{"compound": "CdS (111)A (F-43m)/Li₃As (0001) (P6₃/mmc)", "method": "r²SCAN+rVV10", "work of separation [J/m²]": 1.24, "shortest distance across [Å]": 2.48, "interface dipole [eV]": 1.13}
{"compound": "Ir₄Si₅ (001) (P2₁/m)/ZnS (110) (F-43m) contact", "method": "r²SCAN+rVV10 with HSE06 band edges", "remark": "this method failed a lab check: a barrier's change between two metals on one substrate", "electron barrier [eV]": 1.39, "hole barrier [eV]": 2.02}
{"compound": "CaMoO₄ (001) (I4₁/a)/Cu₂ZnSnS₄ (001) (I-4), fit 2", "method": "r²SCAN+rVV10", "work of separation [J/m²]": 0.696, "shortest distance across [Å]": 2.08, "interface dipole [eV]": -0.517}
{"compound": "Al (111) (Fm-3m)/SrPd₅ (0001) (P6/mmm)", "method": "r²SCAN+rVV10", "work of separation [J/m²]": 4.24, "shortest distance across [Å]": 2.48, "contact potential [eV]": -0.983}
{"compound": "Cm InGa3N4(010) [wurtzite (11-20)] on I41/a BaMoO4(001)", "method": "r²SCAN+rVV10", "work of separation [J/m²]": 1.27, "shortest distance across [Å]": 1.99, "interface dipole [eV]": 0.754}
{"compound": "Ta(110) on Ta-ended Ta2N(10−11) (ε-Fe2N structure)", "method": "r²SCAN+rVV10", "work of separation [J/m²]": 4.63, "work of adhesion (at most twice the metal's surface energy) [J/m²]": 4.63, "contact angle [degrees]": 51.7, "spacing [Å]": 1.77}
{"compound": "Y₃MnC₃", "space_group": "Cmcm", "method": "r²SCAN", "net magnetic moment [μB/atom]": 0.00}
{"compound": "Fm-3m TiN(100) on I-4 ZnGa2Te4(100)", "method": "r²SCAN+rVV10", "shortest distance across [Å]": 2.74, "interface dipole [eV]": -2.82}
{"compound": "WSe₂ (0001) (P6₃/mmc)/BN (110) (F-43m)", "method": "r²SCAN+rVV10", "work of separation [J/m²]": 0.341, "shortest distance across [Å]": 3.27, "interface dipole [eV]": 0.0914}
{"compound": "CaMg₅Sb₄", "space_group": "P-3m1", "method": "r²SCAN", "energy given off on taking up solid Mg [eV per Mg atom]": 0.00, "mass that the first step takes up as Mg [%]": 0.0}
{"compound": "MgCrO₄ (magnesium chromate)", "space_group": "Cmcm", "method": "r²SCAN+rVV10", "calculated band gap [eV]": 2.67}
{"compound": "C2/m CuAl(10-1) on P63mc CdS(10-10)", "method": "r²SCAN+rVV10", "remark": "this method failed a lab check: work of separation", "work of separation [J/m²]": 1.16}
{"compound": "Pca21 HfO2(210) on C2/c Nb2O5(100)", "method": "r²SCAN+rVV10 with HSE06 band edges", "valence offset (film less substrate) [eV]": 0.688, "conduction offset (film less substrate) [eV]": 2.62}
{"compound": "Fmmm Cs2P3(001) on Pm-3m RbAu(110)", "method": "r²SCAN+rVV10", "work of separation [J/m²]": 0.230, "shortest distance across [Å]": 3.44, "interface dipole [eV]": -1.16}
{"compound": "P63/mmc V2AlC(10-10) on R-3m CaGa2As2(11-20)", "method": "r²SCAN+rVV10", "shortest distance across [Å]": 2.41, "interface dipole [eV]": 0.545}
{"compound": "Co₂Si (001) (Pnma)/BaAgSb (10-10) (P6₃/mmc)", "method": "r²SCAN+rVV10", "remark": "this method failed a lab check: work of separation", "work of separation [J/m²]": 1.44}
{"compound": "NbIr₃ (100) (Pm-3m)/TaN (100) (Fm-3m)", "method": "r²SCAN+rVV10", "work of separation [J/m²]": 4.33, "shortest distance across [Å]": 2.40, "contact potential [eV]": 1.95}
{"compound": "tetragonal thallium indium ditelluride", "space_group": "I4/mcm", "expt.": "volume = 32.38 Å³/atom (diffraction)", "method": "r²SCAN", "volume [Å³/atom]": 34.1}
{"compound": "amorphous Ba₂P₂O₇/GaN stack", "method": "r²SCAN with hybrid band edges", "remark": "a learned potential made the glass", "hole barrier [eV]": 2.26}
{"compound": "In0.9375Al0.0625As0.9375Sb0.0625/In0.4375Al0.5625As0.75Sb0.25 on GaSb(001)", "method": "HSE06 + SOC", "electron barrier from the first layer into the second [eV]": 0.671, "hole barrier from the first layer into the second [eV]": 0.00408, "calculated first layer's gap [eV]": 0.298, "calculated second layer's gap [eV]": 0.973}
{"compound": "Ga-terminated 211 MAX-type Ti₂GaC (0001)/Cu (111) interface", "method": "r²SCAN+rVV10", "work of separation [J/m²]": 3.13, "work of adhesion (at most twice the metal's surface energy) [J/m²]": 3.13, "contact angle [degrees]": 46.6, "spacing [Å]": 2.05}
{"compound": "Li₂CN₂ (101) (I4/mmm)/Ge (110) (Fd-3m)", "method": "r²SCAN+rVV10", "work of separation [J/m²]": 0.543, "shortest distance across [Å]": 2.00, "interface dipole [eV]": -1.87}
{"compound": "AlGaN (Al content 62.5%)/AlGaN (Al content 37.5%) interface, coherently strained to (0001)-oriented GaN", "method": "HSE06 + SOC", "remark": "this method failed a lab check: barrier for holes", "hole barrier from the first layer into the second [eV]": -0.105}
{"compound": "TiAl₃ (001) (I4/mmm)/CdS (110) (F-43m), fit 2", "method": "r²SCAN+rVV10", "shortest distance across [Å]": 2.33, "interface dipole [eV]": -0.197}